Calculated properties

Calculations on Nb2CIn MAX phase in P63/mmc with DFT-PBEsol yield an average volume per atom of 15.5 Å³ per atom.
Calculations on the niobium vanadium phosphide NbVP2 in Imm2 with DFT-PBE yield an average volume per atom of 14.7 Å³ per atom.
With DFT-PBEsol, we obtain for ordered YIn0.5Ga0.5S3 in P-6m2 (P = 4.5 GPa) an average volume per atom of 22.1 Å³ per atom.
Calculations on the indium scandium oxide InScO3 in C2/m with MACE-MPA-0 (machine-learned potential) yield an average volume per atom of 13.0 Å³ per atom.
Calculations on Ag3Hg intermetallic in Pm-3m with r2SCAN+rVV10 yield an average volume per atom of 18.0 Å³ per atom.
With SevenNet-l3i5 (machine-learned potential), we obtain for CoNa2GeO4 in Pmn21 (under biaxial strain of +2% in the (100) plane) an average volume per atom of 14.2 Å³ per atom. Experimentally, unstrained CoNa2GeO4 (Pc) has a volume of 13.38 Å³/atom (diffraction).
Calculations on the tantalum vanadium nitride TaVN2 in Pmm2 with revPBE yield an average volume per atom of 10.0 Å³ per atom.
With revPBE+D3(BJ), we obtain for barium hexaboride in Pm-3m (under biaxial strain of +1.5% in the (111) plane) an average volume per atom of 11.1 Å³ per atom. In the lab, unstrained BaB6 (Pm-3m) shows a volume of 11.11 Å³/atom (diffraction).